DFT results

MnCoGa [I4mm] by HSE12 => computed band gap 0.0 eV
MgAl2O4 spinel [Fd-3m], Y substituting for Mg, 1 in 8 by GGA-PBEsol => computed maximum gap around the Fermi energy 4.893 eV, computed highest occupied to lowest unoccupied eigenvalue gap 0.000 eV
Y₂CoNiB₂N₂ [P4̄m2], neutral V_Ni defect, 32-atom supercell by GGA-PBEsol => electronic density of states near the Fermi level (within about 0.4 eV) 0.330 states/eV per atom
Fe₄Co₃Ni₉ [R3̄m] by HSE => electronic density of states near the Fermi level (within about 0.4 eV) 0.262 states/eV per atom, spin polarization P close to the Fermi level -9.50 %, max. atomic spin moment ms 3.426 μ_B
Hf3TaFe4 [P4/mmm], neutral Hf vacancy (site 1 of 2), 32-atom cell, from the pure elements by PET-OMat-S (machine-learned potential) => energy of formation 3.8 eV
baddeleyite-type HfO₂, Cd_Hf defect, dopant: Cd, 12.5% by r²SCAN0 => computed maximum gap around the Fermi energy 4.238 eV, cell spin magnetic moment 2 μ_B, max. atomic spin moment ms 0.587 μ_B [experiment: undoped HfO2 (P21/c): band gap = 5.9 eV]
V₂Mo [I4/mmm] by r²SCAN+SOC => computed band gap 0.0 eV
Pt2Ag5 [C2/m] by MACE-MPA-0 (machine-learned potential) => lowest zone-center optical phonon frequency (negative if imaginary) 72.82 cm^-1
Y6Rh5Pd [Cmmm] by GGA-PBEsol => lowest zone-center optical phonon frequency (negative if imaginary) 70.96 cm^-1
Mg₃Hf₃Zr (0001) surface [P6₃/m], 12.3 Å thick layer by HSE => computed band gap 0.0 eV
KNa₂P (010) surface [Pmmn], 6.4 Å thick layer by PET-OMat-S (machine-learned potential) => surface formation energy 0.3 J/m²
K₄Li₃AgTi₂S₈ [P1] by GGA-PBEsol => onset energy of strong light absorption (abs. coeff. 10/μm) 2.301 eV, spectral reflectance at 589 nm 20.68 %, refractive index at 589 nm 2.602, Im(ñ) at 589 nm 0.383, refractive index at 193 nm 1.766, Im(ñ) at 193 nm 1.298
K₂OsO₂Cl₄ (101) surface [I4/mmm], 5.4 Å thick layer by GGA-PBEsol => computed minimum vertical band gap 1.582 eV
Sn₂InSbSe₅ [Cmc2₁], nanosheet, layer number N = 1 by HSE12s => ionization potential (IP) 5.3 eV
HgSb₂ [P3̄m1], neutral Oᵢ defect, 27-atom cell, Sb-rich growth conditions by GGA-PBEsol => energy of formation -0.9 eV
åkermanite-type Sr₂CuSi₂O₇ by LDA => max. atomic spin moment ms 0.582 μ_B
RbKAlF5 [Pmmm], neutral K vacancy, 32-atom cell by r²SCAN => average nearest-neighbor outward relaxation at the defect site 0.078 angstrom, maximum change in position of a host atom 0.188 angstrom
La₂PtPd₅ [Pbam] by r²SCAN => electronic density of states near the Fermi level (within about 0.4 eV) 0.287 states/eV per atom
YAu₂Al₄Si [P4/nmm], In_Au defect (5-fold site), on 1 of 8 sublattice sites by GGA-PBEsol => substitution energy E_sub 2.6 eV
Co6AlGe [P4/mmm], neutral Ge-on-Al antisite, 32-atom cell by GGA-PBEsol => electronic density of states near the Fermi level (within about 0.4 eV) 1.224 states/eV per atom, spin polarization P close to the Fermi level -63.92 %, cell spin magnetic moment 30.82 μ_B, max. atomic spin moment ms 1.611 μ_B
Y₅Pd₄In [P4/mmm] by N12 (remark: doubtful: it includes the strain energy of another functional's geometry) => formation energy per atom -0.7 eV per atom
cubic BAs, Ga_B defect, on 1 of 16 sublattice sites by r²SCAN => a 4.844 angstrom, average bond length at the dopant site (4 nearest neighbors) 2.313 angstrom, change in average atomic volume 3.630 %
ZrRhGe [Pnma], (010) surface, 6.0 Å film by GGA-PBEsol (remark: doubtful: the cells may differ in a second way, such as a distortion that only some of them made, so their differences needn't come from the stated change) => vacuum work function 4.3 eV
LaCoSb2 [P4/nmm], (100) surface, 8.7 Å film by GGA-PBEsol => vacuum work function 3.7 eV
Ag₂ClBr (100) surface [Fmm2], 11.2 Å thick layer by HSE => surface formation energy 0.1 J/m²
TaVCo10Cu4 [Cmmm] by BEEF-vdW (remark: doubtful: it includes the strain energy of another functional's geometry) => formation energy per atom 0.1 eV per atom
Nb₂W₂S₇Te [P3m1], Sb_W defect (site 2 of 2), on 1 of 6 sublattice sites by r²SCAN+D3(BJ) => substitution energy E_sub 4.3 eV
MoW₂ZrS₆Te₂ [Imm2] by r²SCAN => electronic density of states near the Fermi level (within about 0.4 eV) 0.404 states/eV per atom
ScCo4Al8 [I4/mmm] by GGA-PBEsol (remark: doubtful: it relaxed to a cell whose proportions differ from the given one's by over 8%) => electronic density of states near the Fermi level (within about 0.4 eV) 0.700 states/eV per atom
MnFe₃Ni₂ (110) surface [P4mm], 4.0 Å thick layer by HSE (remark: doubtful: it includes the strain energy of another functional's geometry) => surface formation energy 1.8 J/m²
Sc6In2N [Fm-3m] by HISS => computed band gap 0.0 eV
NiAl₅ (112̄0) surface [P3̄m1], 7.0 Å thick layer by GGA-PBEsol => vacuum work function 4.2 eV